DFT results

Ti₃VSi₂Ge₂ [#47], P = 8 GPa by r2SCAN (remark: without LO-TO splitting) => highest phonon wavenumber at q = 0 (without LO–TO splitting) 394 1/cm
rock-salt BaS [Fm-3m], -2% uniaxial strain along [001] by PBEsol (remark: without LO-TO splitting) => highest phonon wavenumber at q = 0 (without LO–TO splitting) 175 1/cm; vs experimental value: unstrained BaS (Fm-3m): highest zone-centre phonon 150 cm⁻¹ (infrared reflection TO mode)
half-Heusler lanthanum platinum bismuthide by CHGNet 0.3.0 (machine-learned potential) (remark: without LO-TO splitting) => highest phonon wavenumber at q = 0 (without LO–TO splitting) 90 1/cm
lutetium trifluoride [#164], uniaxial [0001] strain of -1.2% by PBE+D3 (remark: doubtful; without LO-TO splitting) => highest phonon wavenumber at q = 0 (without LO–TO splitting) 468 1/cm; vs experimental value: unstrained LuF3 (Pnma): highest zone-centre phonon 528 cm⁻¹ (295 K, polarized Raman)
MgCd₂Se₂Te [#156] by PBE (remark: without LO-TO splitting) => highest phonon wavenumber at q = 0 (without LO–TO splitting) 289 1/cm
tungsten chromium nitride W₂Cr₅N₇ [#187] by PET-OMat-S (machine-learned potential) (remark: without LO-TO splitting) => highest phonon wavenumber at q = 0 (without LO–TO splitting) 614 1/cm
InAlAsSb [#25], under biaxial strain of -1.2% in the (001) plane by PBE (remark: without LO-TO splitting) => highest phonon wavenumber at q = 0 (without LO–TO splitting) 323 1/cm
PbSi₃Ge₄ [#38] by SevenNet-0 (machine-learned potential) (remark: without LO-TO splitting) => highest phonon wavenumber at q = 0 (without LO–TO splitting) 340 1/cm
Mn4ZnO8 [C2/m] by CHGNet 0.3.0 (machine-learned potential) (remark: without LO-TO splitting) => highest phonon wavenumber at q = 0 (without LO–TO splitting) 505 1/cm
ordered In₀.₇₅Ga₀.₂₅Te [#121] by PBE (remark: without LO-TO splitting) => highest phonon wavenumber at q = 0 (without LO–TO splitting) 194 1/cm
ZnTe [F-43m] by r2SCAN (remark: without LO-TO splitting) => highest phonon wavenumber at q = 0 (without LO–TO splitting) 176 1/cm; vs experimental value: highest zone-centre phonon 177 cm⁻¹ (zinc blende, single crystal, 300 K, off-resonance Raman)
calcite-type gallium borate by PBEsol (remark: without LO-TO splitting) => highest phonon wavenumber at q = 0 (without LO–TO splitting) 1232 1/cm
1T-platinum(IV) sulfide, at the lattice parameters of PtSe₂ by optB88-vdW (remark: without LO-TO splitting) => highest phonon wavenumber at q = 0 (without LO–TO splitting) 300 1/cm; vs experimental value: PtS2 (P-3m1): highest zone-centre phonon 343 cm⁻¹ (film, Raman)
CdZnAsI [R3m], -2% biaxial strain in the (0001) plane by PET-OMAD-S (machine-learned potential) (remark: without LO-TO splitting) => highest phonon wavenumber at q = 0 (without LO–TO splitting) 261 1/cm
WMo₂ intermetallic [#69], under biaxial strain of +1.5% in the (001) plane by EAM (force field) (remark: without LO-TO splitting) => highest phonon wavenumber at q = 0 (without LO–TO splitting) 255 1/cm
tungsten titanium oxide WTiO₄ [#65] by revPBE (remark: without LO-TO splitting) => highest phonon wavenumber at q = 0 (without LO–TO splitting) 642 1/cm